DFT results

With optPBE-vdW, we obtain for Re4CoNiSn6 (Immm, no. 71) a V/N of 20.0 Å³/atom. Calculations on AgBiSCl2 (Cmcm) with r²SCAN yield a V/N of 24.3 Å³/atom. Experiment gives it a volume of 24.02 Å³/atom (diffraction). With HSE, we obtain for RbYS2 (P6_3/mmc, no. 194) a V/N of 27.3 Å³/atom. As measured, RbYS2 (R-3m) has a volume of 26.95 Å³/atom (302 K, diffraction). Calculations on In3GaAs2NSb (Cm) with GGA-PBEsol yield a V/N of 24.5 Å³/atom.